monoclinic ScTiTaO₆ (space group C2/m, #12) by r2SCAN meta-GGA => atomic volume 11.4 Å3/atom
trigonal Y₂PtSe₂ (space group P3̄m1, #164) by r2SCAN meta-GGA => atomic volume 28.9 Å3/atom
Tc6CoGe (space group Pmm2) by r2SCAN meta-GGA => atomic volume 13.7 Å3/atom
BaPdH2 (space group P4/mmm) by r2SCAN meta-GGA => atomic volume 15.4 Å3/atom
orthorhombic ZrBrCl₂ (space group Cmcm, #63) by rev-vdW-DF2 => atomic volume 27.8 Å3/atom
rhombohedral InAlTeO₆ (space group R3, #146) by HSE06 hybrid DFT => atomic volume 11.8 Å3/atom
hexagonal LiTaO₂ (space group P6₃/mmc, #194) by r2SCAN meta-GGA => atomic volume 9.5 Å3/atom
monoclinic NdCo₂B₂ (space group P2₁/c, #14) by r2SCAN meta-GGA => atomic volume 12.5 Å3/atom [measured: NdCo2B2 (P-1): volume = 12.69 Å³/atom (300 K, diffraction)]
LiN3 (space group R-3m) by r2SCAN meta-GGA => atomic volume 11.9 Å3/atom
orthorhombic PbBi₂O₄ (space group Cmc2₁, #36) by r²SCAN+rVV10 => atomic volume 17.7 Å3/atom
hexagonal GdF₃ (space group P6₃/mmc, #194) by r2SCAN meta-GGA => atomic volume 12.1 Å3/atom
wurtzite CdTe (space group P6₃mc, #186) by r²SCAN+rVV10 => atomic volume 34.7 Å3/atom [measured: CdTe (F-43m): volume = 34.01 Å³/atom (diffraction)]
trigonal Ce(HPO₃)₂ (space group P3̄m1, #164) by r²SCAN+rVV10 => atomic volume 13.5 Å3/atom [measured: volume = 14.28 Å³/atom (293 K, diffraction)]
rhombohedral CaLaH₅ (space group R3̄m, #166) by r2SCAN meta-GGA => atomic volume 12.3 Å3/atom
cubic Cr₃TiN₄ (space group Pm3̄m, #221) by r2SCAN meta-GGA => atomic volume 9.1 Å3/atom
Li2O (space group Fm-3m) by PBE0 => atomic volume 7.9 Å3/atom [measured: volume = 8.22 Å³/atom (diffraction)]
orthorhombic KLuMg(CN₂)F₄ (space group Pnma, #62) by r2SCAN meta-GGA => atomic volume 14.6 Å3/atom
monoclinic ScVO₄ (space group P2/c, #13) by r²SCAN+rVV10 => atomic volume 10.1 Å3/atom [measured: ScVO4 (I41/amd): volume = 11.72 Å³/atom (diffraction)]
Y2O2(CN2) (space group P-3m1) by r²SCAN+rVV10 => atomic volume 13.8 Å3/atom
monoclinic ordered Sr₀.₅Ca₀.₅TeO₃ (space group P2₁/c, #14) by r2SCAN meta-GGA => atomic volume 16.2 Å3/atom
BiMg2O2(PO4) (space group Pnma) by r2SCAN meta-GGA => atomic volume 12.3 Å3/atom [measured: volume = 12.25 Å³/atom (diffraction)]
CsScS3 (space group P21/c) by r2SCAN meta-GGA => atomic volume 30.9 Å3/atom
tetragonal Be₂PdS₃ (space group P4₂/mmc, #131) by r2SCAN meta-GGA => atomic volume 15.9 Å3/atom
hexagonal HfI₃ (space group P6₃/mcm, #193) by r²SCAN+D4 => atomic volume 38.5 Å3/atom